Simulation summary

normal spinel Mg2TiO4 by DFT (r2SCAN) => bulk modulus K 167 GPa; vs measured: bulk modulus 152 GPa (cubic inverse spinel, ultrasonic measurements)
ordered Sr0.75Ca0.25Al2 [R3m, rhombohedral] by DFT (r2SCAN) => bulk modulus K 54 GPa
Y3Mg2Pt3In [Amm2, orthorhombic] by DFT (r2SCAN) => bulk modulus K 97 GPa
BaZrTeO6 [P-31c, trigonal] by DFT (r2SCAN) => bulk modulus K 89 GPa
ScRu3B4 [Cmcm, orthorhombic] by DFT (r2SCAN) => bulk modulus K 274 GPa
AgIrAsO6 [P-31c] by DFT (r2SCAN) => bulk modulus K 98 GPa
ordered Ta0.75Nb0.25V2 [P3m1, trigonal] by DFT (r2SCAN) => bulk modulus K 207 GPa
Ti3Ni2Rh [P2/m] by DFT (r2SCAN) => bulk modulus K 177 GPa
PdPt2 [I4/mmm, tetragonal] by DFT (r2SCAN) => bulk modulus K 233 GPa
Mg4Au2Ga5 [P2/m, monoclinic] by DFT (r2SCAN) => bulk modulus K 67 GPa
ZrFeNiSi2 [I-4m2, tetragonal] by DFT (r2SCAN) => bulk modulus K 167 GPa
SrAg2O2 [I41/amd, tetragonal] by DFT (r2SCAN) => bulk modulus K 75 GPa